First-principles data

According to DD-PBE0, Al2 In1 N3 (P3m1) (-1% uniaxial deformation along [0001]) has a calculated minimum direct band gap of 2.546 eV.

According to SCAN+rVV10, Nb2 Se1 (P4/nmm) has a mean atomic volume of 18.9 Å3/atom. Experiment gives Nb2 Se1 (C2/m) a volume of 18.51 Å³/atom (diffraction).

According to MACE-MPA-0 (machine-learned potential), Zr3ScAg4 (I4mm) has a lowest ω_opt(Γ) (< 0 if imaginary) of 59.60 1/cm.

At the r²SCAN+SOC level, Hf2 Mo1 Pd1 (P4/mmm) shows a formation enthalpy of -0.46 eV atom⁻¹.